{"formula": "PtCu", "sg": "R-3m", "xc": "PBE", "remark": "doubtful: it includes the strain energy of another functional's geometry", "formation energy [eV per atom]": 0.0}
{"formula": "Fe6Ni2As3P", "sg": "Pm", "xc": "PBEsol", "volume [Å³ per atom]": 12}
{"formula": "Sr2CN2Cl2", "sg": "C2/m", "xc": "revPBE+D3(BJ)", "volume [Å³ per atom]": 21, "experimental value": "volume = 20.98 Å³/atom (diffraction)"}
{"formula": "TiAu2(001)", "sg": "I4/mmm", "case": "12.7 Å film", "xc": "PBEsol", "density of states within about 0.2 eV of the Fermi level [states/eV per atom]": 1.048, "spin polarisation near the Fermi level [%]": 13.39, "largest spin moment on one atom [μB]": 0.335}
{"formula": "Al5InP3As3", "sg": "Cm", "case": "Si substitutional on As (site 2 of 2), 11.1% Si", "xc": "PBEsol", "remark": "doubtful", "net spin moment of the cell [μB]": 0.203, "largest spin moment on one atom [μB]": 0.022}
{"formula": "InBP2", "sg": "R3m", "case": "Te substitutional on P (4-fold site), 1 in 14", "xc": "LAK", "remark": "doubtful: it includes the strain energy of another functional's geometry", "substitution energy [eV]": 2.5}
{"formula": "RuPt2", "sg": "Immm", "case": "neutral vacancy on the Pt sublattice, 27-atom cell", "xc": "PBE", "density of states within about 0.4 eV of the Fermi level [states/eV per atom]": 1.403}
{"formula": "PdPtS2", "sg": "I4122", "xc": "vdW-DF2", "formation energy [eV per atom]": -0.6}
{"formula": "K2Se (dipotassium selenide)", "sg": "I4/mmm", "case": "P substitutional on Se, under +1.5% of biaxial strain in the (001) plane, 1 in 8", "xc": "PBEsol", "calculated widest gap near the Fermi level [eV]": 1.010, "calculated gap between filled and empty levels [eV]": 0.173}
{"formula": "As4Se3S3", "case": "freestanding sheet", "xc": "HSE06@PBE", "calculated band gap [eV]": 2.4}
{"formula": "ThSi2-type BaGe2", "sg": "I41/amd", "xc": "optB88-vdW", "density of states within about 0.4 eV of the Fermi level [states/eV per atom]": 0.376}
{"formula": "Nb2CSb MAX phase(11-20)", "case": "5.0 Å film", "xc": "PBEsol", "work function [eV]": 4.1}
{"formula": "Zn3CdSe4", "sg": "P-43m", "xc": "Stillinger-Weber (force field)", "volume [Å³ per atom]": 24}
{"formula": "TiAuAg2", "sg": "P4/mmm", "case": "(110) surface, 7.1 Å film", "xc": "PBE", "density of states within about 0.2 eV of the Fermi level [states/eV per atom]": 0.797, "spin polarisation near the Fermi level [%]": 39.48, "largest spin moment on one atom [μB]": 1.197}
{"formula": "CoFe", "sg": "Cmme", "xc": "WC", "magnetic moment [μB per atom]": 2.1, "experimental value": "CoFe (CsCl type (B2), Pm-3m): saturation moment per atom = 2.35 μB (atomically ordered)"}
{"formula": "Mg2SSe", "sg": "P4/mmm", "case": "(110) surface, 5.3 Å film", "xc": "r2SCAN", "electron affinity [eV]": 2.5}
{"formula": "Y2TaNbO8", "sg": "C2", "case": "P substituting for O (site 1 of 4), 1 in 16", "xc": "r2SCAN+rVV10", "remark": "doubtful: it includes the strain energy of another functional's geometry", "substitution energy [eV]": 7.9}
{"formula": "SrZn2Cu3", "sg": "P6/mmm", "xc": "PBEsol", "density of states within about 0.4 eV of the Fermi level [states/eV per atom]": 0.390, "highest zone-centre vibration of the computed cell [cm⁻¹]": 231.5, "energy of mixing from SrCu5 and SrZn5 in the P6/mmm structure [meV/atom]": -22.53}
{"formula": "NbWAlC", "sg": "P-6m2", "xc": "r2SCAN", "density of states within about 0.4 eV of the Fermi level [states/eV per atom]": 0.429}
{"formula": "In2TeS", "case": "freestanding sheet", "xc": "HSE06@PBE", "ionization energy [eV]": 5.6}
{"formula": "BaSrTi2O6", "sg": "P4mm", "case": "neutral Ti vacancy (site 1 of 2), 30-atom cell, from the pure elements", "xc": "PBEsol", "formation energy [eV]": 14.9}
{"formula": "HfZr3TiN5", "sg": "R3m", "xc": "r2SCAN", "lattice constant a [Å]": 3.193, "lattice constant c [Å]": 38.99}
{"formula": "Ru2NiCu", "sg": "R-3m", "xc": "PBE", "volume [Å³ per atom]": 13}
{"formula": "BaSiN2", "sg": "Cmce", "case": "(001) surface, 11.3 Å film", "xc": "PBEsol", "mean distance to the nearest neighbour [Å]": 1.960, "distance between the film's outermost nuclei [Å]": 10.02, "shortest distance between two atoms [Å]": 1.646}